First-principles data

1. rock-salt LiCl (space group Fm-3m), -2% biaxial strain in the (110) plane: LDA atomic volume 15 Å³ per atom; vs lab value: unstrained LiCl (Fm-3m): volume 17.00 Å³/atom (diffraction)
2. tetragonal TaSbS5 (space group I4mm): PBEsol ΔHf -0.2 eV/atom
3. orthorhombic Ga3In2Sb5 (space group Imm2): PBEsol theoretical density 5.630 g cm⁻³, average nearest-neighbor distance ⟨dNN⟩ 2.683 Å, lattice parameter a 4.445 Å, unit cell dimension b 22.17 Å, lattice constant c 6.271 Å, average In-site bond length (4 nearest neighbors) 2.805 Å
4. hexagonal Ti9Nb (space group P-6m2), at p = 10 GPa: r²SCAN lattice parameter a 2.857 Å, lattice constant c 22.94 Å, theoretical density 5.365 g cm⁻³, average nearest-neighbor distance ⟨dNN⟩ 2.801 Å
5. trigonal WMoS3Se (space group P3m1), (0001) in-plane biaxial strain of -4.5%, no out-of-plane cell relaxation: HSE06@PBE calculated direct band gap 2.103 eV
6. hexagonal Ta2NbC3 (space group P-62c): PBEsol (remark: without LO-TO splitting) maximum zone-center phonon frequency (no LO-TO splitting) 797 cm⁻¹
7. hexagonal sodium bromide (NaBr) (space group P63/mmc), from an initial WZ structure: r²SCAN ΔHf -1.9 eV/atom; vs lab value: NaBr (Fm-3m): formation enthalpy -86 kcal/mol (298 K)
8. orthorhombic ScHf2Nb (space group Pmm2), (001) biaxial strain, ε = -1%: LDA electronic DOS in a window of about ±0.2 eV centered on the Fermi energy 1.009 states/eV per atom, mean carrier speed at the Fermi energy 2.808 10⁵ m/s
9. hexagonal hafnium diboride, -1.5% uniaxial deformation along [0001]: PBEsol (remark: without LO-TO splitting) maximum zone-center phonon frequency (no LO-TO splitting) 809 cm⁻¹
10. trigonal MgCdS2 (space group P3m1), at p = 4 GPa: PBE calculated band gap Eg 2.3 eV
11. Hf4S3Te3Se2, isolated sheet, in-plane strain: +1%, biaxial: PBE strain energy per atom 1.652 meV atom⁻¹, average in-plane stress (tensile positive) 0.759 N/m
12. orthorhombic PtOS (space group Cmmm): r²SCAN electronic DOS in a window of about ±0.2 eV centered on the Fermi energy 0.514 states/eV per atom